{"compound": "AuYOS", "space_group": "Cmme, No. 67", "method": "r2SCAN meta-GGA", "effective mass of electrons [m_e]": 1.60}
{"compound": "ordered Mg0.8Hg0.2Se0.4Te0.6", "space_group": "Imm2, No. 44", "method": "HSEsol", "lowest q = 0 optical phonon frequency ν_opt (minus sign if imaginary) [cm⁻¹]": 25.43}
{"compound": "CuAg2Pt", "space_group": "Cmmm, No. 65", "method": "MS2", "mean atomic volume [Å³/atom]": 15.0}
{"compound": "ordered MgS0.5Se0.25Te0.25", "space_group": "Amm2, No. 38", "method": "r2SCAN meta-GGA", "volumetric mass density [g cm⁻³]": 2.927, "average nearest-neighbor distance ⟨dNN⟩ [Å]": 2.522, "unit cell dimension a [Å]": 4.203, "length of lattice vector b [Å]": 8.411, "lattice parameter c [Å]": 11.81, "average distance from the Mg site to its 4 nearest neighbors [Å]": 2.572}
{"compound": "CuPdCa2P2", "space_group": "P-6m2, No. 187", "method": "GGA-PBEsol", "ρ(300 K) [μΩ-cm]": 21.7}
{"compound": "ordered Sc0.75Ga0.25N", "space_group": "I4/mmm, No. 139", "method": "PBEsol on HSE06 bands with spin–orbit coupling", "300 K electron mobility averaged over x, y and z [cm² V⁻¹ s⁻¹]": 241.4, "in-plane (basal) electron mobility at 300 K [cm² V⁻¹ s⁻¹]": 320.1, "μe,∥c (300 K) [cm² V⁻¹ s⁻¹]": 84.03, "hole mobility at 300 K averaged over x, y and z [cm² V⁻¹ s⁻¹]": 130.0, "basal-plane hole mobility at 300 K [cm² V⁻¹ s⁻¹]": 141.8, "hole mobility parallel to c at T = 300 K [cm² V⁻¹ s⁻¹]": 106.3}
{"compound": "ordered Cs0.5Rb0.25K0.25H", "space_group": "Cmmm, No. 65", "method": "PET-OMat-S (machine-learned potential)", "arithmetic mean of the Voigt and Reuss shear moduli [GPa]": 7.90, "VRH-averaged elastic modulus E [GPa]": 19.20, "highest Gamma-point phonon wavenumber of the calculated cell [cm⁻¹]": 741.8, "formation energy referenced to the Cmmm phases of Rb3KH4 and Cs3KH4 [meV per atom]": 10.79, "Voigt-Reuss-Hill Poisson ratio ν_VRH": 0.215, "polycrystalline longitudinal elastic wave velocity vl [km/s]": 2.814}
{"compound": "RbLi2PSe4", "space_group": "I-42m, No. 121", "method": "r2SCAN meta-GGA", "mean atomic volume [Å³/atom]": 26.0}
{"compound": "BaZn3O4", "space_group": "Cmmm", "method": "r2SCAN meta-GGA", "remark": "without LO-TO splitting", "top zone-centre optical mode [cm⁻¹]": 601}
{"compound": "K2TlAsI6", "space_group": "R3", "method": "GGA-PBEsol", "mh* (harmonic average over directions) [m_e]": 0.185, "arithmetic mean of the Voigt and Reuss shear moduli [GPa]": 4.70, "VRH-averaged elastic modulus E [GPa]": 12.68, "elastic tensor component C11 [GPa]": 23.20, "elastic tensor component C12 [GPa]": 13.89}
{"compound": "AlCu2Ni", "space_group": "P4/mmm, No. 123", "method": "GGA-PBEsol", "DOS within ~0.2 eV of EF [states/eV per atom]": 0.455, "average Fermi velocity [10⁵ m/s]": 5.468, "arithmetic mean of the Voigt and Reuss shear moduli [GPa]": 66.14, "VRH-averaged elastic modulus E [GPa]": 175.7, "elastic tensor component C11 [GPa]": 212.4, "elastic tensor component C12 [GPa]": 163.1}
{"compound": "ZnSe", "space_group": "P3m1, No. 156", "system": "+3% biaxial strain in the (0001) plane", "method": "r2SCAN meta-GGA", "out-of-plane strain normal to (0001) [%]": -1.730}
{"compound": "Ga2SrGe2O8", "space_group": "P-3, No. 147", "measured": "Ga2SrGe2O8 (P21/c): volume = 14.68 Å³/atom (diffraction)", "method": "r2SCAN meta-GGA", "mean atomic volume [Å³/atom]": 15.2}
{"compound": "Pt3NiTa6", "space_group": "Amm2, No. 38", "system": "-0.75% biaxial strain in the (100) plane", "method": "HSE12s", "mean atomic volume [Å³/atom]": 16.3}
{"compound": "Li2RaSnSe4", "space_group": "I-42m", "method": "PET-MAD-S 1.6 (machine-learned potential)", "arithmetic mean of the Voigt and Reuss shear moduli [GPa]": 14.34, "VRH-averaged elastic modulus E [GPa]": 38.08, "elastic tensor component C11 [GPa]": 57.10, "elastic tensor component C12 [GPa]": 27.00, "elastic tensor component C13 [GPa]": 28.91, "elastic tensor component C33 [GPa]": 48.61}
{"compound": "PtRuSc2", "space_group": "P4/mmm, No. 123", "system": "+1% biaxial strain in the (100) plane", "method": "GGA-PBEsol", "mean atomic volume [Å³/atom]": 16.7}
{"compound": "Ag2BaSiSe4", "space_group": "I-42m, No. 121", "system": "+0.5% biaxial strain in the (001) plane", "method": "HSE06 hybrid DFT", "remark": "without LO-TO splitting", "top zone-centre optical mode [cm⁻¹]": 416}
{"compound": "ordered Ba0.5Sr0.5O2", "space_group": "Cmmm, No. 65", "method": "r2SCAN meta-GGA", "remark": "without LO-TO splitting", "top zone-centre optical mode [cm⁻¹]": 928}
{"compound": "AuZrMgLi", "space_group": "F-43m, No. 216", "method": "PBE0", "calculated bandgap [eV]": 1.20}
{"compound": "ZrLi2Cl6", "space_group": "R-3, No. 148", "method": "r2SCAN meta-GGA", "remark": "doubtful", "effective mass of electrons [m_e]": 3.23}
{"compound": "AgBC4N4", "space_group": "P-43m", "method": "AM05", "ε∞ (isotropic average)": 2.498, "polarization-averaged long-wavelength refractive index": 1.581, "Δn (ne − no)": 0.000}
{"compound": "PbSe2", "space_group": "I4/mcm, No. 140", "system": "-0.75% uniaxial strain along [100]", "method": "PET-OMAD-S (machine-learned potential)", "energy relative to the unstrained structure [meV per atom]": 0.151, "σ (uniaxial, tension positive) [GPa]": -0.261}
{"compound": "Pt2Na2P2SO7", "space_group": "Cm, No. 8", "method": "r2SCAN meta-GGA", "ΔEf [eV/atom]": -1.57}
{"compound": "PbSb2O6", "space_group": "C2/m, No. 12", "method": "MACE-MPA-0 (machine-learned potential)", "bulk modulus B0 [GPa]": 86}